{"formula": "Be2PN3", "sg": "Cmc21", "xc": "r2SCAN", "volume per atom [Å³/atom]": 8}
{"formula": "Sr2NiTaO6", "sg": "I4/m", "xc": "r2SCAN", "volume per atom [Å³/atom]": 12}
{"formula": "CaTi3Sb4", "sg": "Fmmm", "xc": "r2SCAN+rVV10", "volume per atom [Å³/atom]": 22}
{"formula": "Ga15HfSn7IrO40", "sg": "P1", "xc": "r2SCANh", "volume per atom [Å³/atom]": 12}
{"formula": "Cu9Ta8O24", "sg": "C2/m", "xc": "r2SCAN", "volume per atom [Å³/atom]": 14}
{"formula": "NaNbSe2", "sg": "P63/mmc", "xc": "r2SCAN+rVV10", "volume per atom [Å³/atom]": 20, "expt.": "volume 20.10 Å³/atom (diffraction)"}
{"formula": "CeThO4", "sg": "P63mc", "xc": "r2SCAN+rVV10", "volume per atom [Å³/atom]": 14}
{"formula": "NbMo6S8", "sg": "P-1", "xc": "r2SCAN", "volume per atom [Å³/atom]": 19}
{"formula": "V7S15", "sg": "P-1", "xc": "r2SCAN+rVV10", "volume per atom [Å³/atom]": 19}
{"formula": "full-Heusler Fe2TaAl", "sg": "Fm-3m", "xc": "r2SCAN", "volume per atom [Å³/atom]": 13}
{"formula": "NaSiTe2", "sg": "P21", "xc": "r2SCAN+rVV10", "volume per atom [Å³/atom]": 33}
{"formula": "GeSb6Te2", "sg": "P-3m1", "xc": "r2SCAN+D4", "volume per atom [Å³/atom]": 29}
{"formula": "wulfenite (PbMoO4)", "sg": "I41/a", "xc": "r2SCAN", "volume per atom [Å³/atom]": 15, "expt.": "volume 14.88 Å³/atom (diffraction)"}
{"formula": "Zr6SiBr12", "sg": "R-3", "xc": "r2SCAN+rVV10", "volume per atom [Å³/atom]": 27}
{"formula": "HfZnGa5", "sg": "P4/mmm", "xc": "r2SCAN", "volume per atom [Å³/atom]": 17}
{"formula": "Na5TaWSe8", "sg": "P-4", "xc": "r2SCAN+rVV10", "volume per atom [Å³/atom]": 27}
{"formula": "Pb2ZrTiO6", "sg": "I4mm", "xc": "r2SCAN", "volume per atom [Å³/atom]": 14}
{"formula": "TmMg2SbN4", "sg": "P2/c", "xc": "r2SCAN+rVV10", "volume per atom [Å³/atom]": 11}
{"formula": "SrGa2Te4", "sg": "Cccm", "xc": "r2SCAN+rVV10", "volume per atom [Å³/atom]": 33, "expt.": "volume 32.54 Å³/atom (diffraction)"}
{"formula": "Zr3Te2", "sg": "I4/mmm", "xc": "r2SCAN", "volume per atom [Å³/atom]": 27}
{"formula": "Hf3Be5Si", "sg": "P-6m2", "xc": "r2SCAN", "volume per atom [Å³/atom]": 13}
{"formula": "ZnAlIO6", "sg": "P-31c", "xc": "r2SCAN", "volume per atom [Å³/atom]": 11}
{"formula": "GaVI2Br", "sg": "Pnma", "xc": "r2SCAN+rVV10", "volume per atom [Å³/atom]": 30}
{"formula": "CsNb16V9Cr12Si6Bi2", "sg": "P-6m2", "xc": "r2SCAN", "volume per atom [Å³/atom]": 16}
{"formula": "CdTeI6", "sg": "R-3", "xc": "r2SCAN+rVV10", "volume per atom [Å³/atom]": 38}
{"formula": "Pd3Se", "sg": "Cmcm", "xc": "r2SCAN", "volume per atom [Å³/atom]": 17}
{"formula": "Na2Ca3H2(PO4)2", "sg": "P21/c", "xc": "r2SCAN", "volume per atom [Å³/atom]": 14}
{"formula": "Tl2WO4", "sg": "P-1", "xc": "r2SCAN+rVV10", "volume per atom [Å³/atom]": 17}
{"formula": "La5Nd2O10", "sg": "P63/mmc", "xc": "r2SCAN", "volume per atom [Å³/atom]": 16}
{"formula": "Cs2La4Y2Ge5Se7", "sg": "P1", "xc": "r2SCAN", "volume per atom [Å³/atom]": 32}
{"formula": "Na2H4TeO6", "sg": "C2/m", "xc": "r2SCAN+rVV10", "volume per atom [Å³/atom]": 10}
{"formula": "BiSnNb2S4", "sg": "P-3m1", "xc": "r2SCAN+rVV10", "volume per atom [Å³/atom]": 21}